compound  space group  case  method  remark  result  measured
monoclinic ordered Ta0.5Nb0.5P2(010) slab  Cm, monoclinic  film thickness 8.1 Å  PW91  doubtful: it includes the strain energy of another functional's geometry  surface energy 1.9 J/m²  -
zinc-blende AlP  F-43m, cubic  -  WC  -  volume 20 Å³ per atom  -
rutile VO2  P42/mnm, tetragonal  -  DFT-PBE  -  volume 10 Å³ per atom  volume 9.77 Å³/atom (diffraction)
trigonal HfO2  P-3m1, trigonal  2D form, 1-layer  PET-OMAD-S+D3(BJ) (machine-learned potential)  -  cleavage energy 0.5 J/m²  -
trigonal GaPdLiCl6  P-31c, trigonal  Si atom occupying a Ga lattice site, 1 of 4 replaced  DFT-PBEsol  -  substitution energy -0.1 eV  -
orthorhombic ordered Mo0.75W0.25Si2  Immm, orthorhombic  -  PET-OMAD-S (machine-learned potential)  -  bulk modulus 205 GPa  -
tetragonal TaTi2ScO8  I-4, tetragonal  -  DFT-PBEsol  -  hole mass (harmonic mean over directions) 1.712 m_e  -
rhombohedral Zn4HgSe3Te2  R3m, rhombohedral  -  PET-OMAD-S (machine-learned potential)  -  lowest optical phonon at the zone centre (negative if imaginary) 19.85 cm⁻¹  -
Ru  Fm-3m  (001) surface, 7.5 Å film  EAM (force field)  -  surface energy 2.9 J/m²  -
trigonal Zn5MgO6  P3m1, trigonal  neutral Zn monovacancy (site 5 of 5), 36 atoms/cell  DFT-PBEsol  doubtful: the moment doesn't fit the electron count, so bands are partly filled on this k-mesh  net spin moment of the cell 1.263 μB; largest spin moment on one atom 0.252 μB  -
CdO  Fm-3m  (110) surface, 10.0 Å film  revPBE  -  calculated band gap 0.0 eV  bulk CdO (Fm-3m): optical gap 2.1 eV (mostly optical data, may exceed electronic gap)
double perovskite ReLiBa2O6  -  -  SevenNet-l3i5 (machine-learned potential)  -  volume 14 Å³ per atom  -
rhombohedral BiSbSeTe2  R3m, rhombohedral  2D form, 3L  PBE+D3(BJ)  -  mean distance to the nearest neighbour 2.982 Å; height between the outermost atoms 27.00 Å; mean spacing of the layers 9.834 Å  -
monoclinic AgAuTe4  P2/c, monoclinic  Br atom occupying a Te lattice site (3-fold site), 1 of 16 replaced  SevenNet-l3i5 (machine-learned potential)  -  substitution energy -0.4 eV  -
trigonal PtSeTe(11-20) slab  P3m1, trigonal  film thickness 5.9 Å  DFT-PBEsol  -  mean distance to the nearest neighbour 2.510 Å; distance between the film's outermost nuclei 3.736 Å; shortest distance between two atoms 2.427 Å  -
WC-type TaC  P-6m2  (11-20) surface, 6.1 Å film  DFT-PBE  -  work function 4.0 eV  TaC (Fm-3m): work function 3.8 eV